DFT results

Al2 Bi1 La1 O6 (space group I-42m, No. 121) ((001) plane strained biaxially by +1.2%) was studied in PBE, where its mean atomic volume equals 11.2 A^3/atom. Ag2 Cd1 (space group I4/mmm, No. 139) ((001) plane strained biaxially by -0.75%) was studied in PET-OMAD-S (machine-learned potential), where its mean atomic volume equals 17.6 A^3/atom. Within MACE-MPA-0 (machine-learned potential), Mg3Cu3As4 (space group P-43m) is found to have a mean atomic volume of 20.3 A^3/atom. Within r2SCAN, TiHf2C2N (space group P3m1) is found to have a mean atomic volume of 11.5 A^3/atom. Al2InGaO6 (space group R3) was studied in PBEsol, where its mean atomic volume equals 9.8 A^3/atom. paraelectric LiNbO3 (+3% strain applied along the [1-100] axis) was studied in PET-MAD-S 1.6 (machine-learned potential), where its mean atomic volume equals 10.8 A^3/atom. In experiments on unstrained LiNbO3 (R-3c), the volume is 10.29 Å³/atom (diffraction). C1 Ga1 Nb1 S1 (space group R3m, No. 160) was studied in r2SCAN, where its mean atomic volume equals 13.8 A^3/atom. Within PBE, Nb1 O5 W1 (space group Amm2, No. 38) ((001) plane strained biaxially by -1.2%) is found to have a mean atomic volume of 13.5 A^3/atom. Ni1 Pd1 Si2 (space group Pmc2_1, No. 26) ((100) plane strained biaxially by -3%) was studied in PBE, where its mean atomic volume equals 13.3 A^3/atom. Al1 Ga3 La2 Ni2 (space group Amm2, No. 38) ((010) plane strained biaxially by -1.5%) was studied in r2SCAN+rVV10, where its mean atomic volume equals 19.3 A^3/atom. Ga4Al2P3As3 (space group Cm) was studied in PET-OMat-S (machine-learned potential), where its mean atomic volume equals 22.2 A^3/atom. O5 Sn1 W1 (space group Pmn2_1, No. 31) (under 6 GPa) was studied in r2SCAN, where its mean atomic volume equals 13.6 A^3/atom. alpha-quartz SiO2 (space group P3221) was studied in SevenNet-0 (machine-learned potential), where its mean atomic volume equals 13.4 A^3/atom. Experimentally, SiO2 (P3221) has a volume of 12.56 Å³/atom (diffraction). ordered Mo0.75W0.25S2 (space group Imm2, No. 44) ((010) plane strained biaxially by -2%) was studied in r2SCAN+D3(BJ), where its mean atomic volume equals 17.3 A^3/atom. Within PBEsol, Co1 Mo1 Si1 (space group F-43m, No. 216) ((001) plane strained biaxially by -2%) is found to have a mean atomic volume of 13.5 A^3/atom. Within PBEsol, Mo2 N3 W1 (space group P-6m2, No. 187) is found to have a mean atomic volume of 9.9 A^3/atom. Within PET-OMAD-S (machine-learned potential), wurtzite AlSb (space group P6_3mc, No. 186) is found to have a mean atomic volume of 29.1 A^3/atom. In the lab, AlSb (F-43m) shows a volume of 28.86 Å³/atom (diffraction). Ba1 O1 Se1 Sr1 (space group P4/mmm, No. 123) (under 6 GPa) was studied in MS2, where its mean atomic volume equals 24.7 A^3/atom. Within PBE, fluorite-type Al2Cu (space group Fm-3m) is found to have a mean atomic volume of 16.1 A^3/atom. When Al2Cu (I4/mcm) is measured, the volume is 14.96 Å³/atom (diffraction). Fe9CoPt2 (space group P2/m) was studied in PBEsol, where its mean atomic volume equals 12.1 A^3/atom. Within r2SCAN+D4, Ga3AlAs3Bi (space group Amm2) is found to have a mean atomic volume of 24.7 A^3/atom. Within LDA, Co1 Ni2 Pt2 Si4 (space group P3m1, No. 156) (+0.5% strain applied along the [0001] axis) is found to have a mean atomic volume of 13.5 A^3/atom. Within MACE-MPA-0+D3(BJ) (machine-learned potential), NaLiNb2O6 (space group R3) is found to have a mean atomic volume of 11.6 A^3/atom. Mo1 N2 Nb1 (space group P-6m2, No. 187) (+0.8% strain applied along the [0001] axis) was studied in PBE, where its mean atomic volume equals 10.5 A^3/atom. Cl12 Cs4 Hf1 Ti1 (space group R-3m, No. 166) (under 8 GPa) was studied in PET-OMat-S (machine-learned potential), where its mean atomic volume equals 24.2 A^3/atom. Within PBEsol, Cr6GaAl (space group Pm-3) is found to have a mean atomic volume of 11.8 A^3/atom. Within PW91, BaTiO3 (space group Amm2) is found to have a mean atomic volume of 13.3 A^3/atom. Measurements on BaTiO3 (Amm2) find a volume of 12.85 Å³/atom (diffraction). Within CHGNet 0.3.0 (machine-learned potential), Fe7 Pd1 (space group Cmmm, No. 65) is found to have a mean atomic volume of 12.3 A^3/atom. Within GFN1-xTB (tight binding), ordered W0.75Mo0.25S2 (space group P-6m2, No. 187) is found to have a mean atomic volume of 17.1 A^3/atom. 2H-Ag (relaxed from hcp) was studied in EAM (force field), where its mean atomic volume equals 17.1 A^3/atom. When it is measured, the volume is 17.81 Å³/atom (diffraction). Hf4ZrC5 (space group R-3m) (+2% biaxial strain in the (0001) plane) was studied in PET-OMat-S (machine-learned potential), where its mean atomic volume equals 13.0 A^3/atom. Within PBE+D3, Mg1 O3 Zn2 (space group Imm2, No. 44) is found to have a mean atomic volume of 12.2 A^3/atom.